Calculated properties

BiSbSe2Te [#11], at 2 GPa / HSE06+D3(BJ) (remark: without LO-TO splitting) / highest optical phonon frequency at Γ 201 cm⁻¹; vs experiment: BiSbSe2Te (alloy, R-3m) at ambient pressure: highest zone-centre phonon = 186.6 cm⁻¹ (5 K, Raman)
Al2Ga3In2Sb7 [#160] / PET-MAD-S 1.6 (machine-learned potential) (remark: without LO-TO splitting) / highest optical phonon frequency at Γ 317 cm⁻¹
B4ScY [#191] / HSE12 / cell volume per atom 10.9 A^3/atom
InSn2 [#69] / vdW-DF-cx / formation energy from the elements -0.03 eV per atom
Al2GaZr [#139], at 15 GPa / r²SCAN / DOS within ~0.2 eV of EF 0.273 states/eV per atom / mean Fermi speed 7.328 10⁵ m/s
SnSi7 [Cm], +0.8% biaxial strain in the (001) plane / GGA-PBEsol (remark: without LO-TO splitting) / highest optical phonon frequency at Γ 493 cm⁻¹
AsPTa2 [#160] / LDA (remark: doubtful: it includes the strain energy of another functional's geometry) / formation energy from the elements -0.52 eV per atom
NaLiSc2Te4 [I-4] / r²SCAN / crystallographic density Dx 3.595 g/cc / mean nearest-neighbour (NN) spacing 2.832 angstrom / a 6.798 angstrom / unit cell dimension c 12.60 angstrom / average nearest-neighbor distance at the 4-coordinate Sc site 2.789 angstrom
Al2CaP2 [#166] / GGA-PBEsol / lowest zone-center optical phonon frequency (negative if imaginary) 119.2 cm⁻¹ / κl,avg (300 K) 17.91 W/(m·K) / κ_lat ⊥ c at 300 K 19.09 W/(m·K) / c-axis lattice thermal conductivity at 300 K 15.57 W/(m·K) / average lattice thermal conductivity of the isotopically pure crystal at 300 K 18.18 W/(m·K)
HfTiB4 [P6/mmm], 2 + 2 superlattice / PBEsol+DMFT / long-time d-shell moment in the paramagnet (maximum over sites) 0.000 Bohr magnetons / maximum equal-time d-shell moment 1.550 Bohr magnetons / quasiparticle mass enhancement factor m*/mb 1.053
CaLa2Mg [#25] / PET-OMat-S (machine-learned potential) / formation energy from the elements 0.01 eV per atom
CsHSn [#40], +1.5% shear strain between [010] and [100] / DD-r2SCANH / calculated band-gap energy 1.43 eV
GaSb2ScTe6 [#160] / rVV10 (remark: without LO-TO splitting) / highest optical phonon frequency at Γ 208 cm⁻¹
Ga3AlNP3 [Pmm2] / SCAN+rVV10 / orientationally averaged effective hole mass (harmonic average) 0.275 mₑ
As2BaCuSr [#36], +4.5% shear strain between [001] and [010] / LDA / calculated band-gap energy 0.00 eV
Ga2SnTe [I-42d] / GAM / lowest zone-center optical phonon frequency (negative if imaginary) 50.51 cm⁻¹
B2GaO6Sr [#148], +1% biaxial strain in the (0001) plane, other dimensions held / r²SCAN / mean nearest-neighbour (NN) spacing 1.552 angstrom / minimum first-shell coordination distance d_min of Ga 1.985 angstrom / longest Ga bond length in the first coordination shell 1.985 angstrom
AlKTe2 [#5] / HSE06+BSE / binding energy of the first direct exciton 0.829 eV
CuSnTa6 [#200] / r²SCAN / crystallographic density Dx 14.95 g/cc / mean nearest-neighbour (NN) spacing 2.651 angstrom / a 5.203 angstrom / average nearest-neighbor distance at the 12-coordinate Cu site 2.900 angstrom
A15 SiV3 [#223] / rev-vdW-DF2 / lowest zone-center optical phonon frequency (negative if imaginary) 87.36 cm⁻¹
Sc4HfTiIr6 [C2/m], -1% biaxial strain in the (100) plane / HSE / cell volume per atom 16.2 A^3/atom
MnCo4Cd2In [Pmmm] / AM05 / net magnetization 0.75 μB/atom
YC2 [P6/mmm] / LDA / DOS within ~0.2 eV of EF 0.372 states/eV per atom / mean Fermi speed 6.781 10⁵ m/s
B2CTe [#122] / MACE-MPA-0 (machine-learned potential) (remark: without LO-TO splitting) / highest optical phonon frequency at Γ 659 cm⁻¹
AgCa4 [#87] / HSE / calculated band-gap energy 0.00 eV
Sr2TlIO6 [R3] / RS-DDH / calculated direct band gap 4.662 eV
YPdP [F-43m] / TM / conduction-band effective mass 0.42 mₑ
CuHfRuSi2 [#119] / r²SCAN / formation energy from the elements -0.56 eV per atom
S3SeSnV [#156] / HSE (remark: doubtful: it includes the strain energy of another functional's geometry) / formation energy from the elements -0.62 eV per atom
Sc2Rh3In2 [R-3m] / r2SCAN+SOC / DOS within ~0.2 eV of EF 0.482 states/eV per atom
Cu4MgY [#216] / HSE / cell volume per atom 15.9 A^3/atom
BiNbO4 [#36] / r²SCAN (remark: without LO-TO splitting) / highest optical phonon frequency at Γ 876 cm⁻¹; vs experiment: BiNbO4 (Pnna): highest zone-centre phonon = 894 cm⁻¹ (powder, Raman scattering at room temperature)